Simulation summary

Calculations on Y4ZrSi (Pbcm) with r2SCAN yield a density of 4.62 g/cc, an energy relative to the most stable decomposition products of 60 meV atom⁻¹, an atomisation energy per atom of 4.79 eV atom⁻¹ and a DOS(EF) of 0.73 per eV per atom.

With r2SCAN, we obtain for ZrFeSi (Pnma) a net magnetization of 0.67 Bohr magnetons per atom.

With r2SCAN, we obtain for Y8Si (C2/m) a net magnetization of 0.02 Bohr magnetons per atom.

Calculations on CdSnSb2 (I-42d) with r2SCAN+rVV10 yield a V/N of 34.5 Å³ per atom.

Experiment gives FeF3 (D0_12, R-3c) a formation enthalpy of -2.6994 eV/atom (298 K). With r2SCAN+U, we obtain for iron(III) fluoride (P63/mmc) an E_form of -2.48 eV atom⁻¹.

With r2SCAN, we obtain for TiV3Co2AlB12 (Imm2) a V/N of 7.9 Å³ per atom.

Calculations on HfZrMoAu (P4/nmm) with r2SCAN yield a net magnetization of 0.00 Bohr magnetons per atom.

With PBEsol, we obtain for Hf4VC3As2 (P-3m1) a density of 11.26 g/cc, an energy relative to the most stable decomposition products of 30 meV atom⁻¹ and a DOS(EF) of 0.45 per eV per atom.

Calculations on LaYC2 (Pmn21) with a learned potential, on a structure that the potential relaxed and DFT didn't yield an equilibrium volume V0 from ML force field relaxation only (no DFT relaxation) of 20.47 Å³ per atom, a MLIP formation energy (MLIP-relaxed structure, no DFT relaxation) of -0.293 eV atom⁻¹ and a machine-learned force field energy above the hull of competing phases (MLFF-optimised geometry, not optimised by DFT) of 71 meV atom⁻¹.

Calculations on Mn2FeCo2 (R-3m) with r2SCAN yield a largest atomic magnetic moment of 3.36 μ_B, a spontaneous magnetization of 0.00 T, a Fermi-level spin polarization magnitude of 0.00 % and a magnetic energy difference ΔE = E_other − EFM (lowest-energy other order) of -7 meV per magnetic atom.

Calculations on Li3Te2 (C2) with r2SCAN yield a density of 3.71 g/cc and an atomisation energy per atom of 2.89 eV atom⁻¹.

Calculations on VIrSi (Pnma) with r2SCAN+rVV10 yield a V/N of 13.9 Å³ per atom.

Calculations on Ba3SrO3 (Pmmn) with r2SCAN yield a largest atomic magnetic moment of 0.06 μ_B, a spontaneous magnetization of 0.00 T and a magnetic energy difference ΔE = E_other − EFM (lowest-energy other order) of 76 meV per magnetic atom.

Calculations on YFeBe (Pnma) (no spin) with r2SCAN yield an E_form of 0.31 eV atom⁻¹.

Measurements on TeO3 (R-3c) find a formation enthalpy of -352 kJ/mol. Calculations on TeO3 (R-3c) with the RPA on formation and cohesion (on r2SCAN's orbitals) yield a random-phase-approximation (RPA) formation energy of -0.97 eV atom⁻¹ and a RPA cohesive energy of 3.37 eV atom⁻¹.

With r2SCAN+U, we obtain for Fe21Ga7O40 (P1) a V/N of 10.8 Å³ per atom.

Calculations on MnC6S (Amm2) with r2SCAN+rVV10 yield a largest atomic magnetic moment of 4.27 μ_B, a spontaneous magnetization of 0.00 T, a Fermi-level spin polarization magnitude of 0.00 % and a magnetic energy difference ΔE = E_other − EFM (lowest-energy other order) of -67 meV per magnetic atom.

With r2SCAN+DMFT at 600 K with a fixed double counting, we obtain for LiRuGe (Cmcm) a DMFT magnetic-ion character of the band-edge states (lesser of the two edge values, 0 if there is no gap or a broad band defines it) of 0.00 %.

With r2SCAN, we obtain for the (20-21) Hf3TaFe8 surface (P3m1) a surface energy per unit area of 2.66 J m⁻².

Calculations on SrW2Ni (P21/m) with r2SCAN (remark: the magnetic order is undecided) yield a net magnetization of 0.00 Bohr magnetons per atom.

With r2SCAN, we obtain for Ca2NiCoN2 (P42/mnm) a calculated electronic band gap of 0.00 eV.

Measurements on V2O3 (R-3c) find a volume of 9.88 Å³/atom (diffraction). With r2SCAN, we obtain for bixbyite-type vanadium sesquioxide a V/N of 10.2 Å³ per atom.

Calculations on ZrNbMn3Ga (P-3m1) with r2SCAN yield a compression modulus of 97 GPa.

With r2SCAN+rVV10, we obtain for Th14SbAs6O7N7 (P3) an E_form of -2.53 eV atom⁻¹.

Calculations on Bi4Fe2O9 (C2) with r2SCAN+rVV10 yield a V/N of 15.1 Å³ per atom.

Calculations on the (151) YCoSi2 surface (Cmcm) (spin polarisation off) with r2SCAN yield a surface energy per unit area of 1.70 J m⁻².

With r2SCAN+U+rVV10, we obtain for Cu3Si4O10(OH)2 (P-1) a shear modulus of 29 GPa and a Young's modulus of elasticity of 73 GPa.

With r2SCAN, we obtain for RbFeSe2 (C2/c) a largest atomic magnetic moment of 3.51 μ_B, a spontaneous magnetization of 0.00 T and a magnetic energy difference ΔE = E_other − EFM (lowest-energy other order) of -372 meV per magnetic atom.

Calculations on gallium bismuthide (Pnnm) with r2SCAN+rVV10 (remark: with spin-orbit coupling) yield an energy relative to the most stable decomposition products of 88 meV atom⁻¹.

With r2SCAN+U+rVV10, we obtain for Mn2WO7 (P21/c) an E_form of -1.94 eV atom⁻¹.

Calculations on MnBe3AlB (R3m) with r2SCAN yield a shear modulus of 150 GPa and a Young's modulus of elasticity of 341 GPa.

With r2SCAN, we obtain for WMo2N3 (C2/m) a net magnetization of 0.00 Bohr magnetons per atom.